r2SCAN meta-GGA gives the iron iodide FeI2 (P-3m1) an electronic density of states near the Fermi level (within about 0.2 eV) of 0.980 states/eV per atom, a Fermi velocity averaged over the Fermi surface of 1.313 10⁵ m/s, a degree of spin polarisation around EF of -100 % and a largest local magnetic moment (spin contribution) of 3.568 μ_B. Experimentally, it has an ordered moment of 3.7 μB (CdI2 type, for Fe). vdW-DF-C09 gives the (11-20) surface plane of calcium magnesium silicide CaMgSi (P-6m2) (film 6.9 angstroms in thickness) a WF of 3.22 eV. r2SCAN meta-GGA gives the (11-20) surface of In2NAs (R3m) (7.7 Å film) an ionization potential (IP) of 4.99 eV. PET-OMat-S (machine-learned potential) predicts that TiAu3 (I4/mmm) has a cell volume per atom of 17.3 Å³/atom. MACE-MPA-0 (machine-learned potential) predicts that the neutral point defect V_Si (site 2 of 2) in CSi5N8 (I-4) (56 atoms per supercell, pure elements as reference) has an E_form of 8.45 eV. WC predicts that the (001) surface of TiWAl (Fmm2) (20.9 Å film) has a WF of 4.29 eV. HSE06@PBE gives wolframite-type ZnWO4(001) (film 4.9 angstroms in thickness) a calculated electronic band gap of 5.84 eV. AM05 gives a neutral Cu interstitial in Pt2CuAl6 (P-3m1) (36-atom cell) (remark: doubtful) an electronic density of states near the Fermi level (within about 0.4 eV) of 0.308 states/eV per atom. PBE0 predicts that TaNbTe8 (P422) has a calculated electronic band gap of 0.00 eV. PBE+D3(BJ) gives a 2D slab of BiSbSe3 (R3m) (1L) an average nearest-neighbour interatomic distance of 2.859 angstrom, an out-of-plane distance between the outermost atoms of 6.981 angstrom and an a of 4.060 angstrom. PBE+D3(BJ) gives 14H-CdI2 a cell volume per atom of 35.4 Å³/atom. In experiments on it, the volume is 35.47 Å³/atom (diffraction). r2SCAN+rVV10 gives a neutral As vacancy in Ge2As2Te5 (P-3m1) (36-atom cell, from the pure elements) (remark: doubtful: it includes the strain energy of another functional's geometry) an E_form of 0.51 eV. PBE+D3(BJ) predicts that ordered Zr0.5Ti0.5Cl4 (P2) has a mean bond length at the Ti site for 6-fold coordination of 2.380 angstrom and a mean bond length at the Zr site for 6-fold coordination of 2.495 angstrom. HSE06@PBE predicts that monoclinic HfO2(010) (film 10.3 angstroms in thickness) has an electron affinity of 1.55 eV. In the lab, HfO2 (phase not stated) shows an electron affinity of 2.5 eV. DFT (PBEsol) gives ordered GaP0.5Sb0.5(11-20) (P3m1) (film 6.2 angstroms in thickness) (remark: doubtful: it includes the strain energy of another functional's geometry) a surface energy σ of 0.56 J/m². DFT (PBE) predicts that the (11-20) surface plane of yttrium telluride YTe (P6_3/mmc) (film 8.5 angstroms in thickness) has a surface energy σ of 0.69 J/m².